compound, symmetry, case, functional, remark, result, observed
ZrNbCAs, P-3m1, -, DFT-PBEsol, -, 300 K nanowire resistivity for a square cross section 8 nm on a side 54.3 uOhm cm, -
TaSnO3F, "Pc, monoclinic", -, r2SCAN+rVV10, -, formation energy from the elements -2.65 eV atom⁻¹, -
InTlK2Te4, "I-42m, tetragonal", -, DFT-PBEsol, -, magnetic moment 0.00 μB/atom, -
AlAuHf, "Pnma, orthorhombic", -, DFT-r2SCAN, -, calculated density 12.45 g cm⁻³; signed distance to the hull of all other phases (positive above) 29 meV/atom; cohesion energy 5.07 eV atom⁻¹; electronic DOS g(E_F) 0.39 per eV per atom, -
Cd3CuCsTe4, "Cm, monoclinic", -, r2SCAN+rVV10, -, mean atomic volume 34.0 A^3/atom, -
PdLiH2, "P4/mmm, tetragonal", -, DFT-r2SCAN, -, "plasma energy ħω_p (r2SCAN) 6.36 eV; ρ(300 K) for 8 nm × 8 nm wire from r2SCAN 10.4 uOhm cm; phonon-limited resistivity at 77 K from the Ziman formula (r2SCAN) 0.33 uOhm cm; temperature coefficient of resistivity (TCR) due to electron-phonon scattering at room temperature, calculated with r2SCAN 0.532 % per K; τ_Drude (300 K, r2SCAN) 17.9 fs; resistivity anisotropy ρ_max/ρ_min 3.94", -
CoNiF6, "R-3, rhombohedral", -, r2SCAN+U, -, formation energy from the elements -1.96 eV atom⁻¹, -
Ni5YH, "P3m1, trigonal", -, DFT-r2SCAN, -, "largest local moment 0.37 Bohr magnetons; J_s 0.18 T; magnitude of the spin polarization at the Fermi level 60 %; lowest energy among non-FM spin configurations, referenced to FM 16 meV per magnetic atom", -
CsSbO2, "C2/c, monoclinic", -, "PBEsol, with the gap widened to HSE06's", -, high-frequency dielectric constant with the band gap corrected to the HSE06 value 3.3; static permittivity ε_s (HSE06-corrected band gap) 10.2, -
Ta2Hg2O7, "Fd-3m, cubic", -, r2SCAN+rVV10, without LO-TO splitting, ω_max(Γ) 913 cm-1, -
NaKSiF6, "F-43m, cubic", -, r2SCAN+rVV10, without LO-TO splitting, ω_max(Γ) 726 cm-1, -
Ca3TeBr4, "P-3m1, trigonal", "temperature: 300, carriers: holes, doping: 19", AMSET in r2SCAN with spin-orbit coupling, -, μ_p at room temperature from AMSET 15 cm²/Vs; AMSET-predicted Seebeck coefficient α at n_h = 10¹⁹ cm⁻³ and T = 300 K 271 uV/K, -
NiGeSi2, "P-3m1, trigonal", -, r2SCAN+rVV10, -, "max. eigenvalue of the ω_p tensor 3.70 eV; ħω_p,max − ħω_p,min 2.99 eV", -
ordered PdI0.5Cl1.5, "P1, triclinic", -, r2SCAN+rVV10, -, magnetic moment 0.00 μB/atom, -
Ru3YB2, "P6/mmm, hexagonal", -, "r2SCAN, from the optical spectrum", -, intraband plasma energy ħω_p 4.52 eV, -
VRhO4, "Cmmm, orthorhombic", -, DFT-r2SCAN, -, mean atomic volume 10.0 A^3/atom, -
Zr2GeWN6, "R3, rhombohedral", -, DFT-r2SCAN, -, mean atomic volume 12.5 A^3/atom, -
ScYS2, "P6_3/mmc, hexagonal", -, isotropic Eliashberg theory in r2SCAN, -, T_c (isotropic Migdal–Eliashberg) 1.3 K, -
GaCu2Pt2, "I4/mmm, tetragonal", -, DFT-r2SCAN, -, mean atomic volume 13.5 A^3/atom, -
CaIr2P2, P3221, -, r2SCAN+rVV10, -, mean atomic volume 17.7 A^3/atom, volume 17.74 Å³/atom (diffraction)
Ba2LiSbTe, "P-6m2, hexagonal", -, r2SCAN+rVV10, -, wavenumber of the lowest optical phonon at the Γ point 62 cm-1; frequency of the highest optical mode at the Γ point (LO–TO splitting included) 345 cm-1; average frequency of the IR-active modes 92 cm-1, -
AcLa4, "Cmcm, orthorhombic", -, r2SCAN+rVV10, -, magnetic moment 0.00 μB/atom, -
CdLiBO3, "P-6, hexagonal", -, DFT-r2SCAN, -, calculated density 4.56 g cm⁻³; signed distance to the hull of all other phases (positive above) -19 meV/atom; cohesion energy 5.04 eV atom⁻¹, "density 4.5 g/cm³ (hexagonal, single crystal)"
WLiK2Sb3O12, "P312, trigonal", temperature: 300, DFT-r2SCAN, -, "four-phonon contribution to the total scattering rate of heat-carrying phonons at room temperature (BTE, r2SCAN) 9 %; cutoff MFP giving half of the total lattice thermal conductivity at room temperature by the BTE with the r2SCAN meta-GGA 13.6 nm", -
LaRb5O4, "Pmmn, orthorhombic", -, DFT-r2SCAN, -, ε_∞ 2.92; lowest optical phonon frequency 38 cm-1; highest vibrational frequency 498 cm-1, -
MoHgO4, "C2/c, monoclinic", -, DFT-r2SCAN, -, hole effective mass in the heaviest direction 3.07 m_e; energy separation between the highest and second-highest valence bands at the VBM k-point 0.07 eV; closest approach in energy of the next band to the lowest conduction band in the vicinity of the CBM 0.08 eV; minimum splitting between the top two valence bands near the VBM 0.00 eV; heavier-carrier mean m* 1.62 m_e; average effective mass m* of the heavier charge carrier relative to that of the lighter one 1.88, -
ScLi3GeO5, "P1, triclinic", gap: G0W0, the Bethe-Salpeter equation (on r2SCAN's bands), -, E_b^BSE (lowest singlet exciton) 1.339 eV; energy spacing from the lowest singlet exciton (S_1) to the first nondark one 0.000 meV; energy of the lowest singlet exciton relative to the lowest triplet 220.2 meV, -
Au2ZnCl4, "I-4, tetragonal", -, r2SCAN+rVV10, -, calculated density 6.08 g cm⁻³; signed distance to the hull of all other phases (positive above) 234 meV/atom; cohesion energy 2.64 eV atom⁻¹, -
La2SrO4, "Pnma, orthorhombic", -, DFT-r2SCAN, -, calculated density 6.12 g cm⁻³; signed distance to the hull of all other phases (positive above) 43 meV/atom; cohesion energy 6.44 eV atom⁻¹, -
monoclinic NbAlO4, "C2/m, monoclinic", -, DD-r2SCANH with spin-orbit coupling, -, excess of the smallest direct bandgap over the fundamental bandgap at the DD-r2SCANH level 0.24 eV, -
Os2YSi2, "I4/mmm, tetragonal", -, r2SCAN+rVV10, -, spectral width of the hyperbolic region 0.00 eV; CIELAB chroma 2; L* 67; CIELAB a* 2; b* 1; smallest principal value of ħω_p 4.43 eV, -
NiAl5, I4/mcm, -, DFT-r2SCAN, -, mean atomic volume 15.5 A^3/atom, -